Computed values

- rutile tin dioxide, at p = 6 GPa: rigid-ion Morse (force field) cell volume per atom 11.7 Å³/atom; vs lab value: SnO2 (P42/mnm) at ambient pressure: volume 11.92 Å³/atom (diffraction)
- ordered Zr0.5Ti0.5I4 (C2): PBE+D3(BJ) cell volume per atom 37.6 Å³/atom
- ordered YSc0.5Ga0.5N2 (P4mm): r2SCAN cell volume per atom 12.9 Å³/atom
- Sn2PtS4Se2 (P3m1): PET-OMAD-S+D3(BJ) (machine-learned potential) cell volume per atom 19.9 Å³/atom
- Pb5As (R32): PBE cell volume per atom 29.6 Å³/atom
- ordered Sn0.5Ge0.25Si0.25 (P3m1), -0.75% equibiaxial strain in (0001): PBEsol cell volume per atom 27.3 Å³/atom
- In3P2Sb (I-4m2), at 3 GPa: PBEsol cell volume per atom 26.9 Å³/atom
- Zr2PtNiSi2 (P2_1/m): PBEsol cell volume per atom 15.3 Å³/atom
- Pb3Zr2O7 (I4/mmm): SevenNet-l3i5 (machine-learned potential) cell volume per atom 15.7 Å³/atom
- 10H-silicon carbide (P3m1), at p = 10 GPa: PET-MAD-S 1.6 (machine-learned potential) cell volume per atom 9.9 Å³/atom; vs lab value: SiC (P3m1) at ambient pressure: volume 10.34 Å³/atom (diffraction)
- Au3Cu (Pm-3m), -1% uniaxial strain along [001]: r2SCAN cell volume per atom 16.1 Å³/atom; vs lab value: unstrained Au3Cu (Pm-3m): volume 15.58 Å³/atom (diffraction)
- ordered In0.2Ga0.8Sb (R3m): PET-OMat-S (machine-learned potential) cell volume per atom 31.3 Å³/atom
- WMo5 (C2/m), +1% equibiaxial strain in (100): PBEsol cell volume per atom 15.6 Å³/atom
- double perovskite Ba2MgMoO6: PBEsol cell volume per atom 13.1 Å³/atom
- RbCd4P3 (R-3m): PET-OMat-S (machine-learned potential) cell volume per atom 26.1 Å³/atom
- B1 zirconium nitride: PET-OMAD-S (machine-learned potential) cell volume per atom 11.8 Å³/atom; vs lab value: volume 11.99 Å³/atom (diffraction)
- dinickel germanide (Ni2Ge) (P6_3/mmc): PBEsol cell volume per atom 11.4 Å³/atom
- ordered Cd0.2Mg0.8O (I-4m2), -1.6% equibiaxial strain in (001): PET-OMat-S (machine-learned potential) cell volume per atom 13.0 Å³/atom
- ordered In0.75Al0.25P0.25As0.75 (Pm): PBEsol cell volume per atom 26.0 Å³/atom
- Fe2ZrSi2 (I4/mmm), +1.2% equibiaxial strain in (001): MACE-MPA-0 (machine-learned potential) cell volume per atom 14.0 Å³/atom
- Cd3S2Se (P3m1), at 3 GPa: PBE cell volume per atom 26.1 Å³/atom
- zirconium carbosulfide MAX phase, at p = 7.5 GPa: PBEsol cell volume per atom 14.5 Å³/atom; vs lab value: Zr2CS (P63/mmc) at ambient pressure: volume 15.12 Å³/atom (diffraction)
- Rb4CuBiBr3 (P-6m2): PET-OMat-S (machine-learned potential) cell volume per atom 49.4 Å³/atom
- ordered BaZr0.5Ti0.5O3 (Pmm2): rigid-ion Morse (force field) (remark: doubtful) cell volume per atom 13.9 Å³/atom
- ordered Ga0.75Al0.25P0.75As0.25 (R3m): PBEsol cell volume per atom 20.8 Å³/atom
- Zr4WC5 (R-3m), +1.2% [0001] uniaxial strain: CHGNet 0.3.0 (machine-learned potential) cell volume per atom 12.6 Å³/atom
- ordered Sn0.25Ge0.5Si0.25O2 (C2), -1.5% equibiaxial strain in (100): PBEsol cell volume per atom 14.9 Å³/atom
- HfTi3O8 (Immm), +2% uniaxial strain along [010]: PBE cell volume per atom 11.4 Å³/atom
- BaHg2SnSe4 (I222): PBE cell volume per atom 30.9 Å³/atom
- FePtNi2 (P-3m1): AM05 cell volume per atom 12.0 Å³/atom
- InAl2Sb3 (I-4m2): LDA cell volume per atom 30.1 Å³/atom
- InSbSeTe2 (R3m): LDA cell volume per atom 28.3 Å³/atom